formula; symmetry; case; theory; remark; result; experiment
InB3N2P2; P-6m2, No. 187; -; rev-vdW-DF2; doubtful; c lattice constant 13.44 Å; -
Ba2TiSnO6; P4/mmm, No. 123; -0.8% biaxial strain in the (100) plane; PBEsol; -; "c lattice constant 8.033 Å; density ρ 6.730 g/cm³; average nearest-neighbor distance ⟨dNN⟩ 2.155 Å; minimum first-shell distance around Sn 2.017 Å; longest center-to-vertex distance in the Sn coordination polyhedron 2.083 Å; relative change in the (100) interplanar spacing 0.546 %"; -
Ga3P2As; P-4m2; +0.75% uniaxial strain along [100]; PBEsol; -; "c lattice constant 16.46 Å; density ρ 4.562 g/cm³; average nearest-neighbor distance ⟨dNN⟩ 2.382 Å; minimum first-shell distance around Ga 2.366 Å; longest center-to-vertex distance in the Ga coordination polyhedron 2.433 Å; average lateral strain -0.169 %"; -
SmPd2Ga2; I4/mmm; -0.8% uniaxial strain along [100]; PBE; -; "c lattice constant 10.87 Å; density ρ 8.537 g/cm³; average nearest-neighbor distance ⟨dNN⟩ 2.686 Å; minimum first-shell distance around Pd 2.538 Å; longest center-to-vertex distance in the Pd coordination polyhedron 2.543 Å; average lateral strain 0.294 %"; unstrained SmPd2Ga2 (I4/mmm): a = 4.217, c = 10.414 Å (298 K, diffraction)
Na2TiWO6; R3; -1.5% uniaxial strain along [11-20]; PBE; -; "c lattice constant 13.60 Å; density ρ 5.352 g/cm³; average nearest-neighbor distance ⟨dNN⟩ 1.961 Å; minimum first-shell distance around O 1.822 Å; longest center-to-vertex distance in the O coordination polyhedron 2.103 Å; average lateral strain 0.529 %"; -
Na4Ag4Se2TeS; I4mm; -0.8% uniaxial strain along [100]; LDA; -; "c lattice constant 14.22 Å; density ρ 5.674 g/cm³; average nearest-neighbor distance ⟨dNN⟩ 2.768 Å; minimum first-shell distance around Ag 2.648 Å; longest center-to-vertex distance in the Ag coordination polyhedron 3.274 Å; average lateral strain 0.277 %"; -
BaFe2P2; I4/mmm, No. 139; -1% biaxial strain in the (100) plane; PBEsol; -; "c lattice constant 12.01 Å; density ρ 6.012 g/cm³; average nearest-neighbor distance ⟨dNN⟩ 2.400 Å; minimum first-shell distance around Fe 2.178 Å; longest center-to-vertex distance in the Fe coordination polyhedron 2.193 Å; relative change in the (100) interplanar spacing 0.660 %"; unstrained BaFe2P2 (I4/mmm): a = 3.84, c = 12.442 Å
CsSnI2Br perovskite; P4/mmm, No. 123; -1.5% uniaxial strain along [100]; PBEsol; -; "c lattice constant 5.748 Å; density ρ 4.488 g/cm³; average nearest-neighbor distance ⟨dNN⟩ 3.215 Å; minimum first-shell distance around Br 2.874 Å; longest center-to-vertex distance in the Br coordination polyhedron 2.874 Å; average lateral strain 0.037 %"; -
MnFePt6; P4/mmm, No. 123; +0.5% biaxial strain in the (100) plane; PBEsol; -; "c lattice constant 7.782 Å; density ρ 18.32 g/cm³; average nearest-neighbor distance ⟨dNN⟩ 2.723 Å; minimum first-shell distance around Mn 2.732 Å; longest center-to-vertex distance in the Mn coordination polyhedron 2.763 Å"; -
TiMoN; I4_1md, No. 109; -1.2% uniaxial strain along [100]; PBEsol; -; "c lattice constant 8.154 Å; density ρ 7.386 g/cm³; average nearest-neighbor distance ⟨dNN⟩ 2.038 Å; minimum first-shell distance around N 2.018 Å; longest center-to-vertex distance in the N coordination polyhedron 2.103 Å; average lateral strain 0.615 %"; -
SnGe4SeTe4; R3m; +2.4% biaxial strain in the (0001) plane; rVV10; -; "c lattice constant 54.11 Å; density ρ 5.533 g/cm³; average nearest-neighbor distance ⟨dNN⟩ 2.913 Å; minimum first-shell distance around Se 2.900 Å; longest center-to-vertex distance in the Se coordination polyhedron 3.218 Å; relative change in the (0001) interplanar spacing -2.562 %"; -
In2GaAlO6; R3, No. 146; +3% biaxial strain in the (10-10) plane; PBEsol; -; "c lattice constant 14.16 Å; density ρ 6.232 g/cm³; average nearest-neighbor distance ⟨dNN⟩ 1.987 Å; minimum first-shell distance around Al 1.919 Å; longest center-to-vertex distance in the Al coordination polyhedron 2.012 Å; relative change in the (10-10) interplanar spacing -2.389 %"; -
Ga2AlN3; P3m1; +2.4% biaxial strain in the (10-10) plane; PBE; -; "c lattice constant 15.89 Å; density ρ 4.899 g/cm³; average nearest-neighbor distance ⟨dNN⟩ 1.952 Å; minimum first-shell distance around Ga 1.963 Å; longest center-to-vertex distance in the Ga coordination polyhedron 2.022 Å; relative change in the (10-10) interplanar spacing -1.342 %"; -
Li3N; P6/mmm, No. 191; +1.5% biaxial strain in the (10-10) plane; PBEsol; -; "c lattice constant 3.907 Å; density ρ 1.298 g/cm³; average nearest-neighbor distance ⟨dNN⟩ 2.011 Å; minimum first-shell distance around N 1.954 Å; longest center-to-vertex distance in the N coordination polyhedron 2.109 Å; relative change in the (10-10) interplanar spacing -0.390 %"; "unstrained Li3N (P6/mmm): density 1.28 g/cm³; unstrained Li3N (hexagonal, P6/mmm): a = 3.652, c = 3.866 Å"
Hf2ZrTiO8; P-42m, No. 111; +1.5% uniaxial strain along [100]; PBEsol; -; "c lattice constant 5.018 Å; density ρ 8.096 g/cm³; average nearest-neighbor distance ⟨dNN⟩ 1.987 Å; minimum first-shell distance around Ti 1.862 Å; longest center-to-vertex distance in the Ti coordination polyhedron 1.862 Å; average lateral strain -0.403 %"; -
BaCaHf2O6; P4/mmm; -; PBEsol; doubtful; c lattice constant 8.227 Å; -
orthorhombic tridymite (SiO2); C222_1, No. 20; +3% uniaxial strain along [010]; PBEsol; doubtful; "c lattice constant 8.244 Å; average lateral strain -0.450 %"; SiO2 (C2221): a = 5.034, b = 8.755, c = 8.212 Å (diffraction, on the paper's own axes)
PdCuSn2; P3m1; -; PBEsol; doubtful; c lattice constant 15.91 Å; -
ordered Mg0.75Zn0.25O; R-3m, No. 166; -1% uniaxial strain along [11-20]; PBE; -; "c lattice constant 29.61 Å; density ρ 4.327 g/cm³; average nearest-neighbor distance ⟨dNN⟩ 2.119 Å; minimum first-shell distance around Zn 2.151 Å; longest center-to-vertex distance in the Zn coordination polyhedron 2.180 Å; average lateral strain 0.228 %"; -
Hf8O13; R-3, No. 148; +1.6% biaxial strain in the (10-10) plane; PBE; -; "c lattice constant 15.18 Å; density ρ 9.001 g/cm³; average nearest-neighbor distance ⟨dNN⟩ 2.096 Å; minimum first-shell distance around Hf 2.003 Å; longest center-to-vertex distance in the Hf coordination polyhedron 2.255 Å; relative change in the (10-10) interplanar spacing -1.591 %"; -
NaBe2BO3F2; R32, No. 155; -; PBE; doubtful; c lattice constant 17.70 Å; -
ordered Ge0.7Si0.3; R3m, No. 160; -1% uniaxial strain along [11-20]; PBEsol; -; "c lattice constant 48.47 Å; density ρ 4.528 g/cm³; average nearest-neighbor distance ⟨dNN⟩ 2.405 Å; minimum first-shell distance around Ge 2.394 Å; longest center-to-vertex distance in the Ge coordination polyhedron 2.456 Å; average lateral strain 0.193 %"; -
h-BN; -; +1% uniaxial strain along [11-20]; rev-vdW-DF2; -; "c lattice constant 6.588 Å; density ρ 2.272 g/cm³; average nearest-neighbor distance ⟨dNN⟩ 1.450 Å; minimum first-shell distance around N 1.450 Å; longest center-to-vertex distance in the N coordination polyhedron 1.458 Å; average lateral strain -0.086 %"; "unstrained BN (hexagonal, P63/mmc): a = 2.5, c = 6.7 Å; unstrained BN (layered, graphite-like, P63/mmc): density 2.25 g/cm³"
Co3PdSi4; R3, No. 146; -1% biaxial strain in the (10-10) plane; PBEsol; -; "c lattice constant 7.796 Å; density ρ 7.303 g/cm³; average nearest-neighbor distance ⟨dNN⟩ 2.323 Å; minimum first-shell distance around Si 2.308 Å; longest center-to-vertex distance in the Si coordination polyhedron 2.916 Å; relative change in the (10-10) interplanar spacing 0.945 %"; -